delta-Pd2Al3 (P-3m1, no. 164), -1% biaxial strain in the (11-20) plane
functional: EAM (force field)
atomic volume: 18.3 Å^3/atom

Rh2CuAl3 (P3m1)
functional: hybrid DFT (HSE06)
calculated VBM–CBM gap: 0.00 eV

MoGeAs (P4/nmm, no. 129)
functional: MACE-MPA-0 (machine-learned potential)
atomic volume: 16.6 Å^3/atom

CuAgB2O4 (C2, no. 5)
functional: DFT (LDA)
calculated VBM–CBM gap: 1.81 eV

CsICl6 (R-3m, no. 166)
functional: DFT (LDA)
ε(0): 9.2

BaSbO3 (R-3), -1.5% biaxial strain in the (11-20) plane
functional: DFT (r2SCAN)
calculated lowest direct bandgap: 2.086 eV
experimental value: unstrained BaSbO3 (breathing-distorted cubic perovskite, Fm-3m): smallest direct gap 2.54 eV (powder, 300 K, diffuse reflectance spectroscopy)

InSbF6 (C2/m, no. 12)
functional: HSE06+BSE
Eb^exc of the direct-exciton ground state: 0.966 eV
energy of the first bright exciton: 3.934 eV
BSE refractive index at 589 nm: 1.837

TaAg2Cu3 (P4mm, no. 99)
functional: MACE-MPA-0 (machine-learned potential)
second-order elastic constant C44: 64.85 GPa
VRH Poisson's ratio: 0.355
longitudinal acoustic velocity (polycrystalline average): 3.866 km s⁻¹
transverse wave speed cT in a polycrystalline solid: 1.834 km s⁻¹
Debye temperature ΘD from the average sound velocity: 249.3 K

Ag2CdGeO4 (I-4, no. 82)
functional: hybrid DFT (HSE06)
calculated lowest direct bandgap: 1.445 eV

CV2 (P-3m1, no. 164), +1.8% shear strain between [0001] and [1-100]
functional: DFT (PBEsol)
remark: without LO-TO splitting
top zone-centre optical mode: 705 cm^-1

In4Sn4Bi3Sb (P-43m, no. 215)
functional: PET-OMAD-S (machine-learned potential)
atomic volume: 32.0 Å^3/atom

CaPd2AsP3 (Imm2), +1.2% biaxial strain in the (001) plane
functional: BEEF-vdW
lowest zone-center optical phonon frequency (negative if imaginary): 37.31 cm^-1

LaGa3 (Pmmn, no. 59)
functional: hybrid DFT (HSE06)
remark: without LO-TO splitting
top zone-centre optical mode: 190 cm^-1

Sn2Ge4SiC (Fmm2, no. 42)
functional: SevenNet-l3i5 (machine-learned potential)
bulk modulus: 67 GPa

Ta2Nb2CN (P-3m1, no. 164)
functional: DFT (r2SCAN)
electronic density of states near the Fermi level (within about 0.2 eV): 0.375 states/eV per atom
unscreened plasma energy averaged over polarisation directions: 5.230 eV
in-plane Drude plasma frequency: 4.946 eV
intraband plasma frequency ωp (E ∥ c): 5.757 eV
directionally averaged resistivity–mean free path product: 11.76 10⁻¹⁶ Ω m²
ρ0λ within the basal plane: 12.79 10⁻¹⁶ Ω m²

AsVO4 (I41/amd, no. 141)
functional: DFT (PBEsol)
calculated lowest direct bandgap: 1.544 eV

Pd2NiSi6 (P-3m1)
functional: DFT (PBEsol)
bulk modulus: 146 GPa

Sr2ZnPbS4 (P2/m, no. 10)
functional: GLLB-SC
calculated VBM–CBM gap: 2.62 eV

TiZr2N3 (P63/mmc, no. 194)
functional: DFT (PBEsol)
e-ph resistivity at room temperature (I ∥ ab): 36.69 uOhm cm
c-axis electron-phonon resistivity at room temperature: 19.76 uOhm cm
total EPC strength λ: 0.937
electron mean free path λ (300 K): 4.129 nm

HfZrMoRh (P4mm, no. 99), at 6 GPa
functional: DFT (PBEsol)
atomic volume: 16.9 Å^3/atom

RbKCaH4 (I4mm, no. 107)
functional: PET-MAD-S 1.6 (machine-learned potential)
ΔHf: -0.41 eV/atom

Hf2CrN (R-3m, no. 166)
functional: HSE03
net spin moment: 1.07 μ_B/atom

Zr3Ti6C2N (C2/m, no. 12)
functional: DFT (LDA)
remark: doubtful: it includes the strain energy of another functional's geometry
ΔH_mix relative to ZrTi2N (Cmmm) and ZrTi2C (Cmmm): -3.259 meV atom⁻¹

ScW5 (Cmmm, no. 65)
functional: HSE03+SOC
atomic volume: 16.4 Å^3/atom

half-Heusler ScNiSb (F-43m)
functional: DFT (r2SCAN)
atomic volume: 18.8 Å^3/atom

Rb2SrSnPbSe4 (Cm)
functional: hybrid DFT (HSE06)
remark: doubtful: it includes the strain energy of another functional's geometry
ΔH_mix relative to Rb2SrSn2Se4 (C2/m) and Rb2SrPb2Se4 (C2/m): -0.213 meV atom⁻¹

YMn2Sn2 (Fmmm, no. 69)
functional: PBEsol+DMFT
largest local d moment surviving at long times in the paramagnet: 3.556 μB
maximum instantaneous local moment of a d shell: 3.692 μB

RbSnH2 (C2, no. 5)
functional: DFT (r2SCAN)
atomic volume: 29.3 Å^3/atom

SrOF (C2/m, no. 12)
functional: DFT (LDA)
me*: 1.01 m₀

Mg2Hf2Ti (I4/mmm, no. 139)
functional: mBEEF
ΔHf: 0.01 eV/atom

Hg4SSeTe2 (P-42m, no. 111), on the lattice of Cd4SSeTe2
functional: SCAN0
remark: doubtful: the run may have ended in a false, metastable or unconverged electronic or spin state
calculated lowest direct bandgap: 0.461 eV

Cu3S2 (R32)
functional: DFT (r2SCAN)
unscreened plasma energy averaged over polarisation directions: 2.718 eV
in-plane Drude plasma frequency: 2.901 eV
intraband plasma frequency ωp (E ∥ c): 2.309 eV
directionally averaged resistivity–mean free path product: 11.60 10⁻¹⁶ Ω m²
ρ0λ within the basal plane: 10.19 10⁻¹⁶ Ω m²
ρλ along the c-axis: 16.04 10⁻¹⁶ Ω m²